SrSiV2O8 (P-3, trigonal), neutral point defect Vac_O (3-fold site), periodic cell with 36 atoms by DFT (r2SCAN) (remark: doubtful: the result may have an error that comes from the set-up or the analysis) => largest local magnetic moment (spin contribution) 0.715 Bohr magnetons
Cs2Sb (Pnma, orthorhombic), neutral point defect V_Sb (11-fold site), periodic cell with 48 atoms by hybrid DFT (HSE06) (remark: doubtful: the result may have an error that comes from the set-up or the analysis) => largest local magnetic moment (spin contribution) 0.097 Bohr magnetons
Mg5VO6 (C2/m, monoclinic), (010)-oriented surface, 9.0 Å thick film by mBEEF => largest local magnetic moment (spin contribution) 2.308 Bohr magnetons
Ag2Cu3F8 (C2/m, monoclinic) by DFT (r2SCAN) => largest local magnetic moment (spin contribution) 0.779 Bohr magnetons
Na2PbMnCl6 (R3) by r2SCAN+rVV10 => largest local magnetic moment (spin contribution) 4.568 Bohr magnetons
Ni2GeO4 (Fd-3m, cubic), point defect Pd_Ni, 1/8 substitution by DFT-PBEsol => largest local magnetic moment (spin contribution) 1.558 Bohr magnetons
LaSm3N4 (Pm-3m, cubic) by HISS => largest local magnetic moment (spin contribution) 4.954 Bohr magnetons
Ba3LaRu2O9 (P63/mmc) by r2SCAN+D3(BJ) => largest local magnetic moment (spin contribution) 1.538 Bohr magnetons; vs experiment: ordered moment 1.3 μB (6-layer polytype, for Ru, 1.5 K, neutron powder diffraction)
CrGe2F6 (P-1) by LDA+U => largest local magnetic moment (spin contribution) 3.122 Bohr magnetons
SrNiTeO6 (P312, trigonal), (11-20)-oriented surface, 5.0 Å thick film by HISS => largest local magnetic moment (spin contribution) 0.886 Bohr magnetons
cubic perovskite SrSiO3, point defect Ir_Si, 1/8 substitution by r2SCAN+D3(BJ)-ATM (remark: doubtful: differences from other cells or methods may come from unequal k-meshes, smearings or other settings) => largest local magnetic moment (spin contribution) 0.431 Bohr magnetons
CsMnVCl6 (P312, trigonal) by hybrid DFT (HSE06) => largest local magnetic moment (spin contribution) 4.568 Bohr magnetons
FrK2CrO4 (I-42m, tetragonal) by DFT (r2SCAN) => largest local magnetic moment (spin contribution) 0.810 Bohr magnetons
Rb2NaCrF6 (Fm-3m, cubic), (110)-oriented surface, 11.9 Å thick film by DFT (LDA) => largest local magnetic moment (spin contribution) 2.955 Bohr magnetons
scheelite HfGeO4, point defect Ru_Hf, x_Ru = 12.5% by hybrid DFT (HSE06) (remark: doubtful: differences from other cells or methods may come from unequal k-meshes, smearings or other settings) => largest local magnetic moment (spin contribution) 1.396 Bohr magnetons
Bi3TaO7 (C2221, orthorhombic), point defect Mo_Ta, 1/4 substitution by DFT-PBEsol (remark: doubtful: differences from other cells or methods may come from unequal k-meshes, smearings or other settings) => largest local magnetic moment (spin contribution) 0.465 Bohr magnetons